Simulation summary

CrNO4 (Cmcm)
functional: DFT-r2SCAN
volume: 13.6 Å³ per atom

B2 AuY (Pm-3m)
functional: SCAN
volume: 22.6 Å³ per atom
experimental value: volume = 22.54 Å³/atom (diffraction)

ScBN2 (Pmn21)
functional: DFT-PBEsol
volume: 8.6 Å³ per atom

Fe3Na3GeO8 (P2/m)
functional: DFT-PBEsol
volume: 10.8 Å³ per atom

Hf2ZrNbSe8 (hafnium zirconium niobium selenide) (P-4m2)
functional: DFT-PBE
volume: 23.6 Å³ per atom

ordered Sn0.5Si1.5GeC (Cm)
functional: DFT-PBE
volume: 16.4 Å³ per atom

CaHgPbSe3 (calcium mercury lead selenide) (P-6)
functional: DFT-PBE
volume: 36.6 Å³ per atom

ordered NbAs0.5P0.5 (Imm2)
functional: MACE-MPA-0 (machine-learned potential)
volume: 16.5 Å³ per atom

intermetallic TaW3 (P2/m)
functional: DFT-PBE
volume: 16.6 Å³ per atom

intermetallic NbInBi (Cc)
functional: DFT-PBE
volume: 24.1 Å³ per atom

Cu3Cd3S5Se (Cm)
functional: DFT-PBEsol
volume: 21.0 Å³ per atom

Co2Pd3Ni3Ge8 (cobalt palladium nickel germanide) (Pm), biaxially strained by -0.8% in the (100) plane
functional: DFT-PBE
volume: 14.6 Å³ per atom